DFT results

formula  symmetry  system  theory  remark  result  observed
ordered Si₁.₅Ge₀.₅C  #36  +1% uniaxial strain along [100], other dimensions held  MACE-MPA-0 (machine-learned potential)  -  E(ε) − E(0) 0.926 meV/atom; uniaxial stress σ (positive in tension) 2.206 GPa  -
full-Heusler Co₂MnGe  -  -3% biaxial strain in the (001) plane  DFT-PBEsol  doubtful: the average over energy may be far from the value at the Fermi level itself, and can even change the other way  average DOS within approximately ±0.2 eV of the Fermi level 0.394 states/eV per atom; avg. Fermi velocity vF 4.230 10⁵ m/s; spin polarisation in the vicinity of the Fermi level 55.19 %  -
Cu₃LaP₂  #164  -  DFT (LDA)  -  average DOS within approximately ±0.2 eV of the Fermi level 0.103 states/eV per atom  -
theta-Al₂O₃  -  +2.4% uniaxial strain along [100]  DFT-r2SCAN  -  hole effective mass (harmonic mean over directions) 3.970 m₀; E(ε) − E(0) 3.449 meV/atom; uniaxial stress σ (positive in tension) 5.205 GPa  -
NaIBr2  R-3m  -  DFT-PBEsol  -  me* 0.40 m₀  -
Te  #221  -  DFT-PBEsol  -  bulk elastic modulus 58 GPa  Te (P3121): bulk modulus 23 GPa (measurement temperature between 1 and 300 K)
ordered NbS₁.₅Te₀.₅  -  free-standing 2D crystal, +1.6% uniaxial strain along a shortest lattice vector, other dimensions held  r²SCAN+rVV10  -  computed band gap Eg 0.00 eV  -
Zn₂PN₃  #36  +2.4% uniaxial strain along [100], other dimensions held  DFT-HSE06  -  me* 0.33 m₀  -
Rh₇Fe  #139  -  HSEsol  doubtful  atomic volume 13.2 Å³/atom  -
Ga₂SrO₄  #62  on the lattice of CaGa2O4  DFT-PBEsol  -  me* 0.30 m₀  -
IrBa₃O₆  #12  -2.4% biaxial strain in the (010) plane  DFT-PBEsol  -  atomic volume 16.1 Å³/atom  -
NiBiO₃  #221  -  DFT-r2SCAN  -  formation enthalpy -1.03 eV/atom  -
V₂Hf₂SiGe  #63  -  DFT-r2SCAN  -  atomic volume 16.1 Å³/atom  -
In₂AlSe₃  #1  +3.6% uniaxial strain along [010]  r²SCAN+D3(BJ)  -  atomic volume 28.4 Å³/atom  -
NiPt2Cu3  Pmmm  -  DFT-r2SCAN  -  atomic volume 12.7 Å³/atom  -
NiHf₂Si₂  #12  -2.4% biaxial strain in the (001) plane  DFT-r2SCAN  -  computed band gap Eg 0.00 eV  -
C₄H₁₆B₅NO₁₁  #1  +0.75% biaxial strain in the (001) plane  HSE06+D3  -  atomic volume 9.3 Å³/atom  unstrained C4H16B5NO11 (P1): volume 9.50 Å³/atom (120 K, diffraction)
In₂Ru₃B₂  #65  -  DFT-PBEsol  -  atomic volume 12.9 Å³/atom  -
Cu₂RhIrMo₄  #123  -3% biaxial strain in the (001) plane  r²SCAN+SOC  -  average DOS within approximately ±0.2 eV of the Fermi level 0.874 states/eV per atom  -
Mg₅Eu  #191  -  DFT-r2SCAN  -  net magnetic moment μ 1.24 μB per atom  -
BaSb  #189  -  vdW-DF-cx  -  atomic volume 42.1 Å³/atom  -
Ag2PdO2  Immm  +2% biaxial strain in the (010) plane  DFT-r2SCAN  without LO-TO splitting  ω_max(Γ) 471 cm-1  -
GeIrF₆  #148  -  DFT-PBEsol  -  formation enthalpy -1.66 eV/atom  -
SrMgIn2Ga2  P-3m1  -  DFT-PBEsol  -  atomic volume 23.6 Å³/atom  -